DFT results

B2 CoGa [Pm-3m] (+3.6% uniaxial strain along [001]) was studied in HISS, where its calculated band gap Eg equals 0.00 eV. Within SCAN, copper(I) dicyanamide (CuC2N3) [Pnma] is found to have a calculated band gap Eg of 2.96 eV. Within HSE06 hybrid DFT, KZnN3O6 [R3] (on the lattice of KCdN3O6) is found to have a calculated band gap Eg of 4.15 eV. Within DFT (PBEsol), Pt2Si6Ti [P-3m1] is found to have a calculated band gap Eg of 0.00 eV. Ca2RuCoSn4 [Amm2] (+1.5% biaxial strain in the (001) plane) was studied in DFT (PBEsol), where its calculated band gap Eg equals 0.00 eV. Within HSE06 hybrid DFT, γ-Ge3N4 [Fd-3m] (-1.6% biaxial strain in the (110) plane) is found to have a calculated band gap Eg of 3.34 eV. Cs3O4Sb [Imm2] was studied in SCAN, where its calculated band gap Eg equals 3.36 eV. In experiments on Cu3PSe4 (Pmn21), the optical gap is 1.4 eV (at room temperature, by diffuse reflectance, on a powder). Within HSE06 hybrid DFT, copper selenophosphate (Cu3PSe4) [I-42m] is found to have a calculated band gap Eg of 1.30 eV.